Computed values

2H-CuInO2, +3.6% biaxial strain in the (0001) plane, other dimensions held
functional: DFT-HSE06
computed band gap: 1.22 eV

PtPd2NiSi4 (space group Pm)
functional: r²SCAN+rVV10
density of states within about 0.2 eV of the Fermi level: 0.271 states/eV per atom

Pb5C4Ge (space group Imm2)
functional: PBEsol+D3(BJ)
remark: doubtful: it includes the strain energy of another functional's geometry
energy of formation: 1.30 eV per atom

cubic perovskite BaTiO3
functional: CHGNet 0.3.0 (machine-learned potential)
volume: 13.2 Å³ per atom
experiment: volume 13.61 Å³/atom (diffraction)

AgAlO2 (space group R3m, no. 160), at 3 GPa
functional: DFT-PBE
computed band gap: 1.10 eV
experiment: AgAlO2 (β, cristobalite type) at ambient pressure: band gap 2.95 eV

SrBaF4 (space group P4/mmm)
functional: DFT-PBEsol
shear modulus (Hill average): 29.25 GPa
Young's modulus (Hill average): 76.51 GPa
elastic constant C11: 103.0 GPa
elastic constant C12: 46.57 GPa
elastic constant C13: 46.34 GPa

monoclinic AlNbO4 (space group C2/m), +3% biaxial strain in the (100) plane
functional: PET-OMAD-S (machine-learned potential)
energy relative to the unstrained cell: 20.01 meV/atom
mean in-plane stress, positive in tension: 8.668 GPa

Bi2S3, sheet
functional: DFT-PBE
mean distance to the nearest neighbour: 2.797 Å
height between the outermost atoms: 6.640 Å
lattice constant a: 4.049 Å
mean distance from the S site to its first shell of neighbours: 2.873 Å